{"compound": "monoclinic Pd5 Si2", "space_group": "C2/c, monoclinic", "method": "DFT-r2SCAN", "mean energy of a set of vacancies [eV]": 1.08}
{"compound": "orthorhombic B2 Ni1 Ta1", "space_group": "Pnma, orthorhombic", "method": "DFT-r2SCAN", "elongation of the equilibrium shape": 1.02, "flatness of the equilibrium shape": 1.07, "share of the equilibrium shape on its main form of face [%]": 29, "mean surface energy of the equilibrium shape [J/m²]": 3.027, "formation energy of a 5 nm particle [eV per atom]": -0.446, "sphericity of the equilibrium shape": 0.94}
{"compound": "(331)-oriented MgCu2-type ZrW2 surface", "method": "DFT-PBEsol", "work function [eV]": 3.84}
{"compound": "orthorhombic Li2 O2 Pd1", "space_group": "Immm, orthorhombic", "measured": "volume 10.41 Å³/atom (diffraction)", "method": "DFT-r2SCAN", "volume [Å³ per atom]": 10.3}
{"compound": "monoclinic Mg1 Mo2 O7", "space_group": "P2_1/c, monoclinic", "method": "SCAN", "computed band gap [eV]": 4.02}
{"compound": "MgRh7", "space_group": "Fm-3m", "system": "interstitial H", "method": "DFT-r2SCAN", "binding energy of one added H atom [eV]": 0.06, "volume that one added H atom takes up [Å³]": 2.5, "change of the cell's net moment with one H atom added [μB]": 0.00}
{"compound": "tetragonal La1 O4 Pd2", "space_group": "I4_1/a, tetragonal", "system": "no spin", "method": "DFT-r2SCAN", "bulk modulus [GPa]": 155}
{"compound": "MgVSi2O6", "space_group": "C2/c", "system": "neutral Si vacancy, Si-rich", "method": "r²SCAN+U", "formation energy [eV]": 5.29}
{"compound": "ScSnO2", "space_group": "R-3m", "system": "(01-12) surface", "method": "DFT-r2SCAN", "work function [eV]": 3.83}
{"compound": "Na2TiO3", "space_group": "C2/c", "method": "DFT-r2SCAN", "volume [Å³ per atom]": 10.9}
{"compound": "Nb3Zn3N", "space_group": "Fd-3m", "method": "r²SCAN+rVV10", "net magnetic moment [μB per atom]": 0.00}
{"compound": "Sr3GeO", "space_group": "Pnma", "method": "DFT-r2SCAN", "electronic permittivity": 11.23, "lowest optical vibration at Γ [cm⁻¹]": 36, "highest vibration at Γ, with the longitudinal shift [cm⁻¹]": 363}
{"compound": "CoBe3", "space_group": "P4/mmm", "system": "(111) surface", "method": "DFT-r2SCAN", "work function [eV]": 5.18}
{"compound": "orthorhombic In1 S2 Se2 Ta2", "space_group": "Imm2, orthorhombic", "method": "DFT-r2SCAN", "formation energy [eV per atom]": -0.98}
{"compound": "keatite (SiO2)", "space_group": "P43212", "system": "N on O's site", "method": "r²SCAN, against HSE06's band edges", "defect's donor level, below the conduction-band bottom [eV]": 6.17, "depth of N's deepest level [eV]": 3.66, "defect's acceptor level, above the valence-band top [eV]": 3.66}
{"compound": "rhombohedral O12 Tm6 W1", "space_group": "R-3, rhombohedral", "method": "r²SCAN+rVV10", "volume [Å³ per atom]": 12.7}
{"compound": "Ti4MoTe4", "space_group": "I4/m", "system": "(110) surface", "method": "DFT-r2SCAN", "surface energy [J/m²]": 0.31}
{"compound": "monoclinic Co3 Dy1 Fe1 Ga1", "space_group": "P2/m, monoclinic", "method": "DFT-r2SCAN", "density [g/cm³]": 8.85, "energy above competing phases [meV/atom]": 57, "states at Fermi level [per eV per atom]": 0.55}
{"compound": "La24BiIn7O48", "space_group": "Cm", "method": "HSEsol", "computed band gap [eV]": 3.42}
{"compound": "MgTiGa2", "space_group": "P4/mmm", "method": "DFT-r2SCAN", "net magnetic moment [μB per atom]": 0.00}
{"compound": "(110)-oriented monoclinic Ba1 O4 Te1 surface", "space_group": "P2_1/c, monoclinic", "method": "DFT-r2SCAN", "surface energy [J/m²]": 0.56}
{"compound": "hexagonal Al3 Cu2 Eu1", "space_group": "P6/mmm, hexagonal", "method": "DFT-r2SCAN", "volume [Å³ per atom]": 17.2}
{"compound": "orthorhombic Sc2Mo3O12", "method": "DFT-r2SCAN", "density [g/cm³]": 3.06, "energy above competing phases [meV/atom]": -67, "cohesive energy [eV/atom]": 6.14}
{"compound": "tetragonal Hg2 P4 Si1 Sn1", "space_group": "I-4, tetragonal", "system": "face: (0 0 1)", "method": "r²SCAN+rVV10", "surface energy of the lowest termination of (001) [J/m²]": 0.72}